{"compound": "yellow-phase CsSnI3", "space_group": "Pnma, #62", "method": "r2SCAN+D3", "volume [A^3/atom]": 44.0, "experiment": "volume 43.59 Å³/atom (300 K, diffraction)"}
{"compound": "zinc blende GaN", "space_group": "F-43m, #216", "method": "PBEsol", "volume [A^3/atom]": 11.4, "experiment": "GaN (P63mc): volume 11.52 Å³/atom (diffraction)"}
{"compound": "ferruccite (NaBF4)", "method": "HSE06", "enthalpy of formation [eV per atom]": -3.10, "experiment": "formation enthalpy -1844.7 kJ/mol (298 K)"}
{"compound": "HfNiSn half-Heusler", "method": "r²SCAN", "length of lattice vector a [Å]": 6.076, "experiment": "a = 6.076 Å (laboratory powder XRD)"}